We ran r2SCAN on Be2GeCN4 (I-4) and found that its B0 is 256 GPa.

We ran r2SCAN on RbAsF6 (R-3m) and found that its B0 is 16 GPa.

We ran r²SCAN+rVV10 on KCr2Te4 (R-3m) and found that its B0 is 40 GPa.

We ran r²SCAN+rVV10 on Mo2Te3S (P6_3/mmc) and found that its B0 is 40 GPa.

We ran r²SCAN+rVV10 on MgIrAl2 (Fm-3m) and found that its B0 is 154 GPa.

We ran r²SCAN+rVV10 on Cs4HfSeS3 (P-43n) and found that its B0 is 20 GPa.

When LaWSbO6 (P2_12_12_1) is calculated with PBEsol, the B0 is 53 GPa.

We ran r²SCAN+rVV10 on half-Heusler ScPtSb (F-43m) and found that its B0 is 128 GPa.

When Cs2KYH6 (Fm-3m) is calculated with r2SCAN, the B0 is 17 GPa.

We ran r2SCAN on CuBe7Zn4 (R3m) and found that its B0 is 122 GPa.

We ran r2SCAN on Li2Zn3SnS6 (P-421m) and found that its B0 is 52 GPa.

When BaOs4Al4 (P4/nmm) is calculated with r2SCAN, the B0 is 65 GPa.

We ran r²SCAN+U on ScMo2O6 (P2_1) and found that its B0 is 215 GPa.

When BaCe2O4 (Pnma) is calculated with r2SCAN, the B0 is 95 GPa.

We ran r²SCAN+U+rVV10 on NiMo3F20 (P-1) and found that its B0 is 20 GPa.

When B2 ScRu (Pm-3m) is calculated with r2SCAN, the B0 is 152 GPa.

We ran r2SCAN on Zr3Rh2CuSn3 (Imm2) and found that its B0 is 129 GPa.

We ran r2SCAN on Sn3SiO4(PO4)2 (P2_12_12_1) and found that its B0 is 71 GPa.

When CsHfVO5 (Pna21) is calculated with r2SCAN, the B0 is 68 GPa.

We ran r²SCAN+U on VSi2O6 (P-1) and found that its B0 is 122 GPa.

We ran r2SCAN on Pd8CuSb2 (Immm) and found that its B0 is 154 GPa.

When LiNdS2 (R-3m) is calculated with r²SCAN+rVV10, the B0 is 49 GPa.

When Ba2WRe2O12 (C2/c) is calculated with r2SCAN, the B0 is 31 GPa.

When Zr2Cu2GeSi (P2_1/m) is calculated with r2SCAN, the B0 is 150 GPa.

When Na2Ni3O7 (P-1) is calculated with r²SCAN+U, the B0 is 93 GPa.

We ran r2SCAN on ZnP2Cl (P21/c) and found that its B0 is 22 GPa.

When Ni2B (Fm-3m) is calculated with r2SCAN, the B0 is 248 GPa. When Ni2B (I4/mcm) is measured, the bulk modulus is 236.8 GPa (powder, high-pressure X-ray diffraction).

When LiRu16Zn2Al (C2/m) is calculated with r2SCAN, the B0 is 241 GPa.

When La6Ge6V5S22 (P-1) is calculated with r²SCAN+rVV10, the B0 is 56 GPa.

When Ho5Pt3 (P4/ncc) is calculated with PBEsol, the B0 is 85 GPa.

We ran r2SCAN on FePt2Cd (P4/mmm) and found that its B0 is 180 GPa.

When Sn3Se4 (R-3m) is calculated with r²SCAN+rVV10, the B0 is 39 GPa.